In experiments on LaLuO3 (Pnma), the optical gap is 5.6 eV (at an unstated temperature, on a single crystal). With HSE06@PBE, we obtain for a (11-20)-oriented surface of LaLuO3 (space group P3m1, trigonal) (5.6 Å film) a computed lowest direct bandgap of 4.446 eV.
With DFT-PBEsol, we obtain for the (11-20) surface of NiTeSe (space group P3m1) (3.7 Å film) (remark: doubtful: the gap is so narrow that the bands may be crossed or inverted) a computed lowest direct bandgap of 0.608 eV.